Within MACE-MPA-0 (machine-learned potential), GaLiAsCl (I2_12_12_1, orthorhombic) is found to have an average volume per atom of 23.3 Å^3/atom. Within PET-OMAD-S (machine-learned potential), VNb3C2N2 (P3m1, trigonal) is found to have an average volume per atom of 10.4 Å^3/atom. Within PET-OMAD-S (machine-learned potential), PbZnPAs (P3m1, trigonal) is found to have an average volume per atom of 24.7 Å^3/atom. Within PET-OMat-S (machine-learned potential), Na2Cu2WO6 (C2/m) is found to have an average volume per atom of 12.9 Å^3/atom. Ta3V3GaGe (R3) (+1.5% biaxial strain in the (10-10) plane) was studied in PBEsol, where its average volume per atom equals 15.2 Å^3/atom. Experimentally, unstrained CsH2PO4 (P21/m) has a volume of 14.67 Å³/atom (diffraction). CsH2PO4 (P21/m) (-4.5% uniaxial strain along [001]) was studied in r2SCAN, where its average volume per atom equals 14.3 Å^3/atom. Within PBE, HgMgH3F (Amm2, orthorhombic) (pressurized to 8 GPa) is found to have an average volume per atom of 10.7 Å^3/atom. AlIn3Sb4 (Cm, monoclinic) (ordered, space group Cm, 38% unlike pairs) was studied in PET-OMAD-S (machine-learned potential), where its average volume per atom equals 33.1 Å^3/atom. Sn3GeSi2N8 (Pm) (at 2 GPa) was studied in PET-MAD-S 1.6 (machine-learned potential), where its average volume per atom equals 13.3 Å^3/atom. Within PET-MAD-S 1.6 (machine-learned potential), W3Ta2Ti (P2/m, monoclinic) is found to have an average volume per atom of 16.6 Å^3/atom. Within PBE, HgCdTe2 (P-4m2, tetragonal) is found to have an average volume per atom of 36.6 Å^3/atom. Experiment gives unstrained Mg2SiO4 (Pnma) a volume of 10.37 Å³/atom (diffraction). olivine Mg2SiO4 (uniaxial strain ∥ [100]: -1.5%) was studied in PET-OMat-S (machine-learned potential), where its average volume per atom equals 10.6 Å^3/atom. NbTa2N3 (P-62m, hexagonal) was studied in SevenNet-l3i5 (machine-learned potential), where its average volume per atom equals 11.7 Å^3/atom. Within EAM (force field), NiCoFe2 (P2/m, monoclinic) (biaxially strained by -2.4% in the (100) plane) is found to have an average volume per atom of 11.0 Å^3/atom. In the lab, Ti2La2O7 (P21) shows a volume of 12.65 Å³/atom (diffraction). Within PET-OMAD-S+D3(BJ) (machine-learned potential), Ti2La2O7 pyrochlore is found to have an average volume per atom of 12.6 Å^3/atom. Within PBEsol, PbSi2C2Sn (Imm2, orthorhombic) is found to have an average volume per atom of 18.0 Å^3/atom. Within PBE+D3, Hg2SeTe (R3m, rhombohedral) is found to have an average volume per atom of 32.5 Å^3/atom. Measurements on unstrained Li2SiO3 (Cmc21) find a volume of 9.83 Å³/atom (298 K, diffraction). Within rigid-ion Morse (force field), Li2SiO3 (Cmc21) (-3.6% biaxial strain in the (001) plane) is found to have an average volume per atom of 9.6 Å^3/atom. B13Ge2 (R-3m, rhombohedral) was studied in PBE, where its average volume per atom equals 9.4 Å^3/atom. BaCaTa2O6 (I-42m) was studied in PBEsol, where its average volume per atom equals 13.1 Å^3/atom. Within PBE, Co6BaAs4 (P-6m2, hexagonal) is found to have an average volume per atom of 14.2 Å^3/atom. MgZn2-type Fe2Hf was studied in PET-OMat-S (machine-learned potential), where its average volume per atom equals 13.9 Å^3/atom. Within LDA, ZnCd2S2Se (Cm, monoclinic) is found to have an average volume per atom of 23.1 Å^3/atom. Within RPBE, SnPb4Se5 (I4/mmm, tetragonal) (biaxially strained by +1% in the (001) plane) is found to have an average volume per atom of 32.0 Å^3/atom.